Calculated properties

Within GW (G₀W₀@PBEsol), Ca3PI3 [Pm-3m, cubic] is found to have a computed Eg of 2.61 eV.

A two-dimensional crystal of TiZrNTe2 was studied in PBEsol, where its computed Eg equals 0.00 eV.

Within GFN1-xTB (tight binding), tungsten molybdenum vanadium selenide (WMo2VSe8) [Pmm2, orthorhombic] (remark: doubtful: it relaxed to a cell whose proportions differ from the given one's by over 8%) is found to have a computed Eg of 0.00 eV.

Within GW (G₀W₀@PBEsol), ordered Si0.5Ge0.5 [P3m1, trigonal] (under 1 GPa) is found to have a computed Eg of 0.82 eV. Experiment gives Si0.5Ge0.5 (alloy, amorphous) an optical gap of 1.45 eV (film, hydrogenated a-Si,Ge:H, about 50 at.% Ge, glow discharge, Tauc plot).

Within PBEsol, indium gallium scandium arsenide (In2GaScAs4) [P3m1, trigonal] is found to have a computed Eg of 0.22 eV.

Mo2SSe3 [P3m1] (+1.5% biaxial strain in the (0001) plane) was studied in HSE06@PBE, where its computed Eg equals 1.06 eV.

Within revPBE, Ta2CN [P4/mmm, tetragonal] is found to have a computed Eg of 0.00 eV.

Within SCAN, tetragonal PTO (+3% (001) biaxial strain, out-of-plane dimension fixed) is found to have a computed Eg of 2.07 eV.

PdTeSe [P2_1/c, monoclinic] (uniaxially strained by -0.8% along [001]) was studied in PBEsol, where its computed Eg equals 0.00 eV.

Mo3Se4Te2 [P-3m1, trigonal] was studied in PBE, where its computed Eg equals 0.00 eV.

Within HSE03, ordered Ge0.25Si0.75O2 [C2, monoclinic] is found to have a computed Eg of 6.11 eV.

CsKAgSbCl6 [F-43m, cubic] was studied in HSE06@PBE, where its computed Eg equals 2.22 eV.

ZrSi2N4 [Pm] was studied in PBE0, where its computed Eg equals 3.99 eV.

Within GW (G₀W₀@PBE), Li3As (lithium arsenide) [P6_3/mmc, hexagonal] is found to have a computed Eg of 1.30 eV.

Within PBEsol, lanthanum iron ruthenium silicide (La4FeRu3Si4) [I-42m, tetragonal] (using the La4Mn3FeSi4 cell parameters) is found to have a computed Eg of 0.00 eV.

4H-silicon carbide (biaxial ε∥ = +0.75%, (0001) plane) was studied in GW (G₀W₀@PBEsol), where its computed Eg equals 3.17 eV. As measured, unstrained SiC (4H, P63mc) has a band gap of 3.23 eV (approximate).

BaTeO3 (barium tellurite) [P2_1/m, monoclinic] was studied in PBEsol, where its computed Eg equals 2.48 eV. Experiment gives BaTeO3 (P21/m) an optical gap of 3.8 eV (from a Tauc plot for direct transitions, at an unstated temperature, by diffuse reflectance, on a powder).

vanadium iridium silicide (VIrSi2) [Pmc2_1, orthorhombic] (biaxial ε∥ = -1%, (001) plane) was studied in r²SCAN, where its computed Eg equals 0.00 eV.

Within LDA, ordered Ga0.5Al0.5N [Pna2_1, orthorhombic] is found to have a computed Eg of 3.16 eV.

intermetallic RuFe [Cmmm, orthorhombic] (under 16 GPa) was studied in PBE, where its computed Eg equals 0.00 eV.

Within HSE03, LuAlO3 (LuAP) [R-3, rhombohedral] is found to have a computed Eg of 6.46 eV.

Within PBEsol, HfSi2O6 [C222, orthorhombic] is found to have a computed Eg of 4.96 eV.

Within r²SCAN, NbO2 (niobium dioxide) [C2/m, monoclinic] (biaxial ε∥ = +2.4%, (100) plane) is found to have a computed Eg of 0.00 eV. In the lab, unstrained NbO2 (I41/a) shows a band gap of 0.88 eV.

β-germanium telluride was studied in GW (G₀W₀@PBE), where its computed Eg equals 0.43 eV. As measured, GeTe (R3m) has an optical gap of 0.8 eV (crystalline, approximate absorption edge, probably Burstein-shifted above the true gap).